CuP2SbSe6 (space group C2) / MACE-MPA-0+D3(BJ) (machine-learned potential) / V/N 24.4 A^3/atom
Hf3ScTi4Si8 (space group Pm), under biaxial strain of +0.8% in the (001) plane / DFT (PBEsol) / V/N 15.9 A^3/atom
PbTiO2Te (space group Pmm2) / rev-vdW-DF2 / V/N 20.7 A^3/atom
Cu2PtNi (space group R3m) / MACE-MPA-0 (machine-learned potential) / V/N 12.9 A^3/atom
Co7AuIn4 (space group P2/m) / r2SCAN meta-GGA / V/N 14.4 A^3/atom
Ta4CN (space group P-3) / DFT (PBEsol) / V/N 13.3 A^3/atom
antiperovskite Sc3InB (space group Pm-3m) / AM05 / V/N 20.0 A^3/atom [experimental value: volume 18.96 Å³/atom (diffraction)]
Pd (space group Fm-3m) / r2SCAN meta-GGA / V/N 15.0 A^3/atom [experimental value: volume 14.75 Å³/atom (diffraction)]
Na2PF (space group P3), ε_[0001] = +1.5%, uniaxial / DFT (PBEsol) / V/N 18.7 A^3/atom
GeIn (space group Pm-3m) / DFT (PBEsol) / V/N 21.8 A^3/atom
KCdCl3 (space group Pm-3m) / DFT (PBE) / V/N 28.8 A^3/atom
ordered HgS0.5Se0.5 (space group R-3m) / SevenNet-0 (machine-learned potential) / V/N 23.3 A^3/atom